Simulation summary

bromellite (beryllium oxide) by PBE+D3(BJ) => computed bandgap 7.6 eV; vs measured: band gap 10.59 eV (wurtzite)
CdAu5 [F-43m] by r2SCAN meta-GGA => computed bandgap 0.0 eV
AlBP2 [P3m1, #156], (11-20) in-plane biaxial strain of -1% by HSE06@PBE => computed bandgap 1.0 eV
TiSiC2 [P3m1, #156], uniaxial [0001] strain of -1% by DFT-LDA => computed bandgap 1.0 eV
2H-tin disulfide, (0001) in-plane biaxial strain of -1% by PBEsol+D3(BJ) => computed bandgap 1.1 eV; vs measured: SnS2 (P-3m1): band gap 2.28 eV (single crystal, p-type, halogen-free vapor transport, 5% excess sulfur)
InBPSb [R3m, #160], (0001) in-plane biaxial strain of +3% by LDA+SOC => computed bandgap 0.2 eV
cubic indium phosphide [F-43m, #216], uniaxial [110] strain of +2.4% by GW (G0W0 from PBE) => computed bandgap 1.0 eV; vs measured: unstrained InP (sphalerite, F-43m): band gap 1.3 eV
SiGe [P-3m1], +3% biaxial strain in the (0001) plane by HSE06 hybrid DFT => computed bandgap 0.2 eV; vs measured: Si0.5Ge0.5 (alloy, amorphous): optical gap 1.45 eV (film, hydrogenated a-Si,Ge:H, about 50 at.% Ge, glow discharge, Tauc plot)
hexagonal molybdenum phosphide, under an applied pressure of 16 GPa by DFT (PBE) => computed bandgap 0.0 eV; vs measured: MoP (P-6m2) at ambient pressure: band gap 0 eV (a metal, no gap)
ScAlN2 [P-4m2] by DFT-LDA => computed bandgap 2.0 eV
Li2ZnCdAs2 [P-4m2] by r²SCANh => computed bandgap 1.3 eV
zinc-blende CdTe [F-43m] by DFT (PBEsol) => computed bandgap 0.6 eV; vs measured: band gap 1.43 eV (zincblende, 298 K)
anti-CdCl2-type cesium oxide, under an applied pressure of 3 GPa by HSE06@PBE => computed bandgap 3.2 eV; vs measured: Cs2O (R-3m) at ambient pressure: band gap 2.0 eV (approximate)
cubic calcium fluoride, uniaxial [001] strain of +1.5%, laterally clamped by GW (G0W0 from PBE) => computed bandgap 10.6 eV; vs measured: unstrained CaF2 (Fm-3m): band gap 12.6 eV
InGaB2N4 [I-4] by PBE0@PBE => computed bandgap 4.6 eV
zincblende aluminum antimonide, uniaxial [110] strain of -3% by HSE06 hybrid DFT => computed bandgap 1.5 eV; vs measured: unstrained AlSb (cubic, F-43m): band gap 1.62 eV (298 K)